Task: estimate the PBE result for Zn6Al3GaO12 (space group Pm).
Answer: formation energy -1.94 eV per atom

Q: What does r²SCAN give for InGaAsSb (space group Pmn2_1, #31) (remark: doubtful: it includes the strain energy of another functional's geometry)?
A: The formation energy is -0.29 eV per atom.

Task: estimate the PBEsol0 result for the (010) PbSn3O8 surface (space group Cmmm, #65) (10.4 Å slab).
Answer: theoretical band gap 1.80 eV

Task: estimate the PBEsol result for the (001) surface of CsSbO2 (space group C2/c) (7.1 Å film).
Answer: surface energy 0.28 J/m²

Q: What does PBE0@PBE give for the (100) OsSnS surface (space group Pmn2_1, #31) (6.1 Å slab) (remark: doubtful: the step to a band edge, which was taken from another method's bands, may not hold here)?
A: The theoretical band gap is 1.15 eV.

Task: estimate the PBE result for L11 PtCu (space group R-3m).
Answer: density of states within about 0.2 eV of the Fermi level 0.414 states/eV per atom and mean Fermi velocity 7.558 10⁵ m/s

Q: What does HSE06@PBE give for the (110) surface of chalcopyrite MgSiN2 (space group I-42d) (4.9 Å film)?
A: The theoretical smallest direct gap is 3.426 eV.
Measurements on MgSiN2 (Pna21) find a smallest direct gap of 6.35 eV (film, optical transmittance).

Q: What does PBE give for a (100) film of CoB (about 8 Å thick, with Mn for the outermost Co)?
A: The net magnetic moment is 0.55 μB per atom.

Task: estimate the PBE+D3(BJ) result for the (11-20) wurtzite AlSb surface (space group P6_3mc, #186) (4.4 Å slab) (remark: doubtful: it includes the strain energy of another functional's geometry).
Answer: surface energy 0.62 J/m²

Task: estimate the MACE-MPA-0 (machine-learned potential) result for the (11-20) AuAgIn surface (space group R3m, #160) (6.2 Å slab).
Answer: surface energy 0.41 J/m²

Task: estimate the LDA result for the (11-20) surface of Si3CGe2 (space group P3m1) (3.6 Å film).
Answer: ionization potential 5.12 eV

Q: What does PET-MAD-S 1.6 (machine-learned potential) give for the neutral point defect Ge_Si in SnSiGe2 (space group R3m, #160) (28-atom supercell, referenced to the pure elements)?
A: The formation energy is -0.12 eV.

Task: estimate the PBE+D3(BJ) result for a 2D sheet of BiSbTe3 (space group P2_1/m, #11) (2 monolayers).
Answer: electron affinity 4.32 eV

Task: estimate the LDA result for the (001) BaSnGe2 surface (space group Cmcm, #63) (5.2 Å slab).
Answer: mean distance to the nearest neighbour 2.825 Å, distance between the film's outermost nuclei 2.814 Å and shortest distance between two atoms 2.634 Å

Task: estimate the HSE06@PBE result for alpha-SnS (space group Pnma, #62).
Answer: theoretical band gap 1.30 eV
Measurements on it find a band gap of 1.08 eV (orthorhombic, single crystal, 300 K, indirect, optical absorption).

Task: estimate the PBEsol result for the neutral point defect V_Ge (next to 6 Fe and 3 Hf) in HfFeGe (space group P31m, #157) (27-atom supercell, referenced to the pure elements).
Answer: formation energy 2.55 eV

Task: estimate the revPBE result for Li9Bi2Sb (space group Immm, #71).
Answer: theoretical band gap 0.49 eV

Q: What does PBEsol give for the neutral point defect V_Li (site 1 of 2) in Li2TaSbO6 (space group R3, #146) (40-atom supercell)?
A: The net spin moment of the cell is 0.994 μB and the largest spin moment on one atom is 0.060 μB.

Q: What does PBEsol give for BaSrTi2O6 (space group Fm-3m, #225) (remark: doubtful: it includes the strain energy of another functional's geometry)?
A: The energy of mixing from SrTiO3 and BaTiO3 in the I4/mcm structure is 7.590 meV/atom.

Task: estimate the r²SCAN result for the neutral point defect V_In in Heusler LiAg2In (32-atom supercell, referenced to the pure elements).
Answer: formation energy 1.52 eV

Q: What does PBEsol give for the point defect Hg_In in Cu2InAlO4 (space group R-3m, #166) (1 out of 4)?
A: The substitution energy is 3.99 eV.

Q: What does r2SCAN+D3(BJ) give for NbWSe4 (space group P-6m2, #187)?
A: The lattice constant a is 3.377 Å and the lattice constant c is 12.92 Å.

Task: estimate the r²SCAN result for the (010) HfZrH4 surface (space group C2/m, #12) (3.5 Å slab) (remark: doubtful: it includes the strain energy of another functional's geometry).
Answer: surface energy 1.70 J/m²

Task: estimate the optB86b-vdW result for the (100) surface of SnSi2Ge3 (space group I-4m2) (4.0 Å film, hydrogen-capped).
Answer: electron affinity 3.37 eV